With DFT (PBE), we obtain for SnGeSe4 in I-4 an average volume per atom of 32 Å³ per atom.

Calculations on HfSn4S10 in P-3m1 with rVV10 yield an average volume per atom of 23 Å³ per atom.

With DFT (PBEsol), we obtain for theta-TaN in P-6m2 an average volume per atom of 11 Å³ per atom. Measurements on it find a volume of 10.78 Å³/atom (diffraction).

With PET-OMat-S (machine-learned potential), we obtain for chromium monophosphide (CrP) in #194 an average volume per atom of 12 Å³ per atom. In experiments on CrP (Pnma), the volume is 12.47 Å³/atom (diffraction).